Computed values

Crystal & Symmetry & System & Theory & Remark & Result & observed \\
\hline
HCdOCl(11-20) & P6₃mc, no. 186 & slab thickness = 9.1 Å & r²SCAN+rVV10 & - & VBM depth below vacuum 7.31 eV & - \\
ZrTiP2Cl2 & - & Bi substituting for Ti in a sheet, 1 in 6 & r²SCAN+D3(BJ) & - & M_tot per cell 1 μ_B; largest on-site spin moment 0.090 μ_B & - \\
Pt₃Ga₇ intermetallic & Im-3m, no. 229 & silicon on the gallium site (4-fold site), sublattice concentration 1/28 & PBEsol & - & lattice parameter a 8.756 Å; average distance from the impurity site to the 4 nearest atoms 2.507 Å; relative change in volume per atom -0.295 % & - \\
Co₂HfSi₂ (cobalt hafnium silicide) & I4/mmm, no. 139 & neutral hafnium monovacancy, 25-site supercell & LDA & - & DOS near EF (about ±0.4 eV) 0.543 states/eV per atom & - \\
LiBe2PbGe & P4/nmm & (100) surface, 5.9 Å film & PBE & - & mean NN distance 2.417 Å; film thickness (nucleus to nucleus) 4.395 Å; minimum interatomic distance 2.249 Å & - \\
Sc2ZnAl & Fm-3m & (110) surface, 9.4 Å film & LDA & - & calculated bandgap 0.00 eV & - \\
Ga₄TeSeS₂ & P3m1, no. 156 & neutral tellurium-on-gallium antisite defect (site 4 of 4), 32-atom cell, chemical potentials of the pure elements & PBE+D3(BJ) & - & E_form 3.08 eV & - \\
Li₃SbO₄(100) & I4/mmm, no. 139 & slab thickness = 10.4 Å & HSE06@PBE & - & calculated bandgap 3.47 eV & - \\
Zr₃Ge₃N₈ & R3, no. 146 & neutral nitrogen monovacancy (next to 1 Ge and 2 Zr), 28-site supercell & PBE & - & average outward displacement of the defect's nearest neighbors -0.152 Å; maximum host-atom displacement 0.295 Å & - \\
AuSe (gold selenide) & C2/m, no. 12 & (010) slab, slab thickness = 5.6 Å & revPBE & doubtful: it includes the strain energy of another functional's geometry & surface formation energy 0.71 J/m² & - \\
SrZn₂P₂ (strontium zinc phosphide) & P-3m1, no. 164 & copper on the zinc site, sublattice concentration 1/12 & r2SCAN & - & substitution energy E_sub 0.90 eV & - \\
SiO₂ & P3₁21, no. 152 & neutral oxygen self-interstitial, 27-site supercell & HSE06@PBE & - & calculated largest energy gap near the Fermi level 7.335 eV; calculated occupied-unoccupied gap 7.335 eV & undoped SiO2 (hexagonal, P3121): band gap = 8.9 eV (direct) \\
Sc₂AlN₃ (scandium aluminum nitride) & Immm, no. 71 & (001) slab, slab thickness = 18.3 Å & PBE & - & calculated Eg (direct) 0.761 eV & - \\
LaNi₄Al intermetallic & P-6m2, no. 187 & indium on the aluminum site, sublattice concentration 1/6 & PBEsol & - & DOS near EF (about ±0.4 eV) 0.676 states/eV per atom & - \\
SrCa₂F₆ (strontium calcium fluoride) & P-3m1, no. 164 & (10-10) slab, slab thickness = 10.2 Å & HSE06@PBE & - & electron affinity (EA) 1.20 eV & - \\
In₃Ga₂AlN₆ (indium gallium aluminum nitride) & P3m1, no. 156 & zinc on the indium site (site 1 of 3), dopant: Zn, 16.7% & PBEsol & doubtful & M_tot per cell 0.206 μ_B; largest on-site spin moment 0.114 μ_B & - \\
delafossite AgAlO2 & R-3m & (11-20) surface, 7.2 Å film & LDA & doubtful: it includes the strain energy of another functional's geometry & surface formation energy 1.62 J/m² & - \\
TiCrN₂ (titanium chromium nitride) & P4/mmm, no. 123 & (110) slab, slab thickness = 4.2 Å & PBE & - & surface formation energy 1.15 J/m² & - \\
RuRhAl₂ intermetallic & P4/mmm, no. 123 & (110) slab, slab thickness = 10.5 Å & PBE & doubtful: it includes the strain energy of another functional's geometry & surface formation energy 2.14 J/m² & - \\
BaTiSi3O9 & P-6c2 & neutral H interstitial, 28-atom cell, from the pure elements & LDA & doubtful: it includes the strain energy of another functional's geometry & E_form 1.24 eV & - \\
HfZr2S6 & C2/m & sheet, 2 layers & HSE06@PBE & - & VBM depth below vacuum 6.89 eV & - \\
SnSb₂S₂Te₂ & R-3m, no. 166 & - & r2SCAN & - & formation enthalpy -0.07 eV atom⁻¹ & - \\
SnS₂ (tin sulfide) & Fd-3m, no. 227 & (001) slab, slab thickness = 5.3 Å & HSE06@PBE & - & VBM depth below vacuum 6.63 eV & SnS2 (2H polytype, hexagonal layered, P-3m1): ionisation energy = 6.44 eV (single crystal, (001) face, 300 K, XPS valence band and secondary electron cut-off) \\
Ni₃Fe intermetallic & I4/mmm, no. 139 & - & r2SCAN & doubtful: it includes the strain energy of another functional's geometry & formation enthalpy -0.09 eV atom⁻¹ & - \\